DFT results

monoclinic Ta2 Ti1 W2 (space group Cm, no. 8), [001] axis strained uniaxially by -1.2% by optB88-vdW => density of states within about 0.2 eV of the Fermi level 1.122 states/eV per atom
tetragonal C1 N2 Nb2 Zr1 (space group I4/mmm, no. 139), (110)-plane biaxial strain: +3% by PW91 => density of states within about 0.2 eV of the Fermi level 0.432 states/eV per atom
In2Se (space group I4/mmm), on the lattice of Ag2Se by PBEsol (remark: doubtful) => density of states within about 0.2 eV of the Fermi level 0.397 states/eV per atom, mean Fermi velocity 6.323 10⁵ m/s
nickel by SCAN => density of states within about 0.2 eV of the Fermi level 1.174 states/eV per atom, mean Fermi velocity 3.648 10⁵ m/s, spin polarisation near the Fermi level -76.30 %, largest spin moment on one atom 0.769 μB [measured: ordered moment = 0.62 μB (for Ni, neutron scattering)]
tetragonal Ge2 La1 Pd2 (space group I4/mmm, no. 139), in the LaNi2Ge2 lattice by PBEsol => density of states within about 0.2 eV of the Fermi level 0.511 states/eV per atom, Drude plasma energy (mean over directions) 5.283 eV, Drude plasma energy (in the basal plane) 4.460 eV, Drude plasma energy (along c) 6.630 eV, resistivity times mean free path, ρλ (mean over directions) 11.36 10⁻¹⁶ Ω m², resistivity times mean free path, ρλ (in the basal plane) 14.44 10⁻¹⁶ Ω m²
tetragonal Al1 La6 Mg1 (space group P4/mmm, no. 123) by optB88-vdW => density of states within about 0.2 eV of the Fermi level 1.290 states/eV per atom
hexagonal iron arsenide (space group P63/mmc, no. 194), initial space group P63/mmc by AM05 => density of states within about 0.2 eV of the Fermi level 0.951 states/eV per atom, mean Fermi velocity 3.185 10⁵ m/s, spin polarisation near the Fermi level -36.84 %, largest spin moment on one atom 0.947 μB [measured: FeAs (MnP type, Pnma): ordered moment = 0.51 μB (for Fe, double helix)]
rhombohedral As1 Bi1 Hg1 Sn1 (space group R3m, no. 160), under an applied pressure of 4 GPa by r2SCAN => density of states within about 0.2 eV of the Fermi level 0.393 states/eV per atom
hexagonal close-packed niobium by PBE => density of states within about 0.2 eV of the Fermi level 1.415 states/eV per atom, mean Fermi velocity 4.606 10⁵ m/s, energy relative to the bcc structure 291.9 meV/atom
tetragonal Bi1 Ga1 Pd4 Y4 (space group P4/m, no. 83) by AM05 (remark: doubtful) => density of states within about 0.2 eV of the Fermi level 0.580 states/eV per atom
hexagonal I1 Nb1 P1 (space group P-6m2, no. 187) by rSCAN => density of states within about 0.2 eV of the Fermi level 0.880 states/eV per atom
PtCu3Sn4 (space group P2/m) by PBE => density of states within about 0.2 eV of the Fermi level 0.358 states/eV per atom, shear modulus (Hill average) 33.89 GPa, Young's modulus (Hill average) 89.94 GPa
cubic Fe7 W1 (space group Im-3m, no. 229), +1.5% shear deformation between [110] and [001] by PBEsol => density of states within about 0.2 eV of the Fermi level 0.599 states/eV per atom, spin polarisation near the Fermi level 6.48 %, largest spin moment on one atom 2.409 μB, energy relative to the unstrained cell 1.205 meV/atom, shear stress 2.209 GPa
ThAu (space group Cmcm), +1.5% biaxial strain in the (001) plane by r2SCAN => density of states within about 0.2 eV of the Fermi level 1.043 states/eV per atom, mean Fermi velocity 3.454 10⁵ m/s, energy relative to the unstrained cell 3.892 meV/atom, mean in-plane stress, positive in tension 1.543 GPa
tetragonal Ir1 Ru1 (space group P4/mmm, no. 123) by PBE => density of states within about 0.2 eV of the Fermi level 0.939 states/eV per atom, mean Fermi velocity 6.665 10⁵ m/s
tetragonal Co2 Fe1 Ni1 (space group P4/mmm, no. 123) by PBE => density of states within about 0.2 eV of the Fermi level 0.837 states/eV per atom, spin polarisation near the Fermi level -66.53 %, largest spin moment on one atom 2.681 μB
tetragonal Pd4 Se1 (space group P-421c, no. 114), [001] axis strained uniaxially by +1% by r2SCAN => density of states within about 0.2 eV of the Fermi level 0.462 states/eV per atom, energy relative to the unstrained cell 0.387 meV/atom, uniaxial stress, positive in tension 0.728 GPa
nickeline (nickel arsenide) (space group P63/mmc, no. 194) by PBEsol => density of states within about 0.2 eV of the Fermi level 0.592 states/eV per atom, mean Fermi velocity 5.228 10⁵ m/s
rhombohedral double perovskite Ba2LaIrO6 by rSCAN => density of states within about 0.2 eV of the Fermi level 0.334 states/eV per atom, spin polarisation near the Fermi level -100 %, largest spin moment on one atom 1.202 μB
L21 Co2MnGa by r2SCAN => density of states within about 0.2 eV of the Fermi level 0.666 states/eV per atom, mean Fermi velocity 2.263 10⁵ m/s, spin polarisation near the Fermi level 14.04 %, shear modulus (Hill average) 101.8 GPa, Young's modulus (Hill average) 259.6 GPa, elastic constant C11 263.2 GPa
tetragonal Co1 Pb2 S4 Zn1 (space group P4/mmm, no. 123) by LDA => density of states within about 0.2 eV of the Fermi level 0.566 states/eV per atom, spin polarisation near the Fermi level -71.37 %
trigonal C1 Si2 (space group P3m1, no. 156) by PBE => density of states within about 0.2 eV of the Fermi level 0.183 states/eV per atom
Mn2FeCo (space group Pmm2) by RPBE (remark: doubtful) => density of states within about 0.2 eV of the Fermi level 1.149 states/eV per atom, mean Fermi velocity 2.723 10⁵ m/s
cubic dinickel silicide (space group Fm-3m, no. 225) by PBEsol => density of states within about 0.2 eV of the Fermi level 0.683 states/eV per atom, mean Fermi velocity 4.427 10⁵ m/s
trigonal Al3 Pt2 (space group P-3m1, no. 164), (0001)-plane biaxial strain: -0.8% by optB86b-vdW => density of states within about 0.2 eV of the Fermi level 0.173 states/eV per atom, energy relative to the unstrained cell 1.847 meV/atom, mean in-plane stress, positive in tension -2.183 GPa
cubic zirconium nitride (space group Fm-3m, no. 225), in the TiN lattice by PBE => density of states within about 0.2 eV of the Fermi level 0.264 states/eV per atom, mean Fermi velocity 12.01 10⁵ m/s
orthorhombic Ge1 Si1 Ta1 (space group Fdd2, no. 43), [100] axis strained uniaxially by +0.5% by SCAN => density of states within about 0.2 eV of the Fermi level 0.272 states/eV per atom
CoPdTe4 (space group P2/m) by LDA => density of states within about 0.2 eV of the Fermi level 0.416 states/eV per atom
hexagonal B1 Si2 Ti6 (space group P-62m, no. 189) by rSCAN => density of states within about 0.2 eV of the Fermi level 0.585 states/eV per atom
cubic As1 Ca2 (space group Fm-3m, no. 225) by PBE+D3 => density of states within about 0.2 eV of the Fermi level 0.422 states/eV per atom, mean Fermi velocity 5.264 10⁵ m/s
hexagonal Mo1 S2 Se2 Ta1 (space group P-6m2, no. 187) by r2SCAN => density of states within about 0.2 eV of the Fermi level 0.424 states/eV per atom
tetragonal Au1 Ni2 Ti1 Zn2 (space group P4mm, no. 99) by PBE => density of states within about 0.2 eV of the Fermi level 0.760 states/eV per atom